DFT results

| compound | symmetry | system | functional | result | experiment |
|---|---|---|---|---|---|
| Ni2AlFe | P4/mmm, #123 | uniaxial [001] strain of -1.5% | PBE | average strain perpendicular to the loading direction 0.688 % | - |
| rock-salt TiN | Fm-3m | -1.5% biaxial strain in the (001) plane | PET-OMat-S (machine-learned potential) | cell volume per atom 9.4 Å3/atom | unstrained TiN (Fm-3m): volume = 9.49 Å³/atom (diffraction) |
| ScYO3 | C2/m, #12 | - | SevenNet-0+D3(BJ) (machine-learned potential) | ΔEf -3.57 eV/atom | - |
| chalcopyrite CdSnP2 | I-42d | - | PBEsol | cell volume per atom 25.1 Å3/atom | - |
| B2 RuTi | - | - | PBEsol | density of states N(E) averaged over approximately EF ± 0.2 eV 0.254 states/eV per atom; average vF 7.363 10⁵ m/s | - |
| InGa3Al2P6 | Pm, #6 | ε = +1.5% along [010], all other strain components zero | HSE06@PBE | theoretical VBM–CBM gap 2.22 eV | - |
| BaPbFeBiO6 | F-43m, #216 | antiferromagnetic order between adjacent (001) planes | LDA | total magnetic moment per atom 0.00 μB per atom | - |
| GeHfO4 | P-421m | - | PBEsol | electron effective mass 0.42 m_0 | - |
| ordered Hf0.5Ti0.5O2 | Pnc2, #30 | -1.2% (001) biaxial strain | RPBE | cell volume per atom 11.7 Å3/atom | - |
| WMoN3F3 | Cm, #8 | +1.2% (100) biaxial strain | PET-OMat-S (machine-learned potential) | E_strained − E_unstrained 3.283 meV/atom; average of the two in-plane principal stresses (tension taken as positive) 2.549 GPa | - |
| Pb2CoHgO4 | P4/mmm, #123 | - | PET-OMat-S (machine-learned potential) | cell volume per atom 19.1 Å3/atom | - |
| ordered In0.5Al0.5N | P3m1, #156 | uniaxial [0001] strain of +2% | PBE | E_strained − E_unstrained 4.451 meV/atom; axial stress under uniaxial loading (tensile positive) 5.535 GPa | - |